DFT results

Calculations on CdGaSbS (Pca21) with r2SCAN+rVV10 yield a calculated energy gap of 1.01 eV.
With r²SCAN, we obtain for the (132) Mn2Co3Si surface (#65) a surface energy γ of 2.34 J m⁻².
With r²SCAN, we obtain for Nd3SbO7 (#63) an electronic contribution to the dielectric constant from r2SCAN of 4.11.
With r²SCAN, we obtain for A-site-ordered perovskite YCu3Mn4O12 (#204) a net spin moment of 0.50 μB per atom. In experiments on it, the saturation moment per atom is 0.47 μB (distorted perovskite, NaMn7O12 type, 4.2 K, magnetisation isotherms).
With r2SCAN+rVV10, we obtain for Y2Ge2O7 (yttrium digermanate) (#11) a rigidity modulus of 53 GPa and an E of 135 GPa.
Calculations on Zr2CoSi2 (#12) with r2SCAN+rVV10 yield a ΔEf of -0.91 eV per atom.
With r²SCAN, we obtain for Co2Ga (Pnma) a rigidity modulus of 68 GPa and an E of 179 GPa.
With r²SCAN, we obtain for the (111) B2 YPd surface a surface energy γ of 1.23 J m⁻².
Calculations on MgZnSnO4 (#95) with r²SCAN yield a bulk modulus K of 156 GPa.
With r²SCAN, we obtain for the (100) LaIrGe3 surface (#107) a work function φ of 4.11 eV.
With r2SCAN+rVV10, we obtain for Ca2AuP (P21/m) an atomic volume of 23.3 Å³ per atom.
Calculations on MnNi6As (Fm-3m) with r²SCAN yield a rigidity modulus of 85 GPa and an E of 223 GPa.
With r²SCAN, we obtain for the (111) Co2VGe surface (#225) a work function φ of 4.82 eV.
With r2SCAN+rVV10, we obtain for the (211) Hf2Ge surface (#140) a surface energy γ of 2.32 J m⁻².
Calculations on V2GaN (P63/mmc) with r²SCAN yield an atomic volume of 11.7 Å³ per atom.
Calculations on La4BiTe3 (I4/mmm) with r²SCAN yield a ΔEf of -1.72 eV per atom.
Calculations on Sr4Zr3TiO12 (P-1) with r2SCAN+rVV10 yield an atomic volume of 13.3 Å³ per atom.
With r²SCAN, we obtain for Fe2TiO5 (iron(III) titanate) (#2) a ΔEf of -2.20 eV per atom. When Fe2TiO5 (pseudobrookite, Cmcm) is measured, the formation enthalpy is -1753.5 kJ/mol, or -2.2717 eV/atom (298 K).
With HSE06+D3, we obtain for Be2TeSe (#122) a net spin moment of 0.00 μB per atom.
With r2SCAN+rVV10, we obtain for Ge3As2Te6 (R-3m) (no spin) an atomic volume of 27.4 Å³ per atom.
Calculations on Ti5In2O2 (#74) with r²SCAN yield a bulk modulus K of 120 GPa.
Calculations on MnIr3 (#139) with r²SCAN yield a current spin polarization P (majority minus minority) of 0.00 %, an ωp,min over all directions of 3.61 eV, a maximum directional plasma frequency ωp,max of 5.89 eV, a resistivity–MFP product of 8.3 10⁻¹⁶ Ω m², a resistivity times electron mean free path along the axis where the product is smallest of 6.8 10⁻¹⁶ Ω m² and a resistivity times electron mean free path along the axis where the product is largest of 14.9 10⁻¹⁶ Ω m².
Calculations on Pb7Ti12SnO32 (#8) (wavelength: 450, thickness: 1000, diameter: 30, bias: 2, gap: HSE06, bands: semilocal) with HSE06, with r2SCAN's spin-orbit correction yield a calculated photodiode band gap of 2.60 eV.
Calculations on Bi4GeTe7 (#164) with HSE06 yield a calculated direct gap Eg^dir of 1.01 eV and a calculated band gap with SOC of 0.00 eV. Measurements on Bi4GeTe7 (P-3m1) find a band gap of 0.22 eV (0 K) and a band gap of 0.21 eV (powder, temperature dependence of resistivity in the intrinsic region).
With r2SCAN+rVV10, we obtain for AgPb27Ti2O33 (#1) (remark: the magnetic order is undecided) a net spin moment of 0.02 μB per atom.
Calculations on MnFeTi2O6 (#1) with r²SCAN yield a density ρ of 4.75 g cm⁻³, a ΔE vs. competing phases of 20 meV per atom and a cohesive energy Ec of 6.11 eV per atom.
Calculations on the (11-1) LaSeS surface (#14) with r²SCAN yield a surface energy γ of 0.63 J m⁻².
With r²SCAN, we obtain for the (041) CaHgCd2 surface (#63) (remark: on (041), next to Ca and Hg) a r²SCAN barrier height ΔE‡ for dissociating adsorbed H2 of 0.43 eV, an activation barrier Ea for dissociative adsorption of H2(g) calculated with the r2SCAN functional of 0.348 eV, an energy of dissociatively adsorbed H2 with adjacent fragments, using the r²SCAN functional of 0.07 eV and a r2SCAN transition-state energy for H2 dissociation of 0.35 eV.
Calculations on the (11-20) Zr5Ga3C surface (#193) with r²SCAN yield a surface energy γ of 1.87 J m⁻².
Calculations on Zr7TaPd16Ga8 (#225) with r²SCAN yield a ΔEf of -0.70 eV per atom.
With r²SCAN, we obtain for Fe3Ni6Ga (P21/m) a bulk modulus K of 193 GPa.
With r2SCAN, harmonic, we obtain for LaMgPd2Al (#129) a minimum optical phonon frequency at q = 0 (r2SCAN, imaginary given as negative) of 54 cm-1, a highest zone-centre mode frequency from r²SCAN, neglecting LO–TO splitting of 297 cm-1, an ω_min at cell-doubling q-points (r2SCAN, negative if imaginary) of 25 cm-1, a largest imaginary phonon frequency (r2SCAN, given as negative, 0 if none) of 0 cm-1, a highest r2SCAN phonon frequency of 300 cm-1 and a r2SCAN phonon frequency averaged over all modes of 153 cm-1.